- 2H-SiC, hexagonal wurtzite as starting point: Tersoff (force field) atomic volume 9.8 Å^3/atom [experimental value: volume = 10.34 Å³/atom (diffraction)]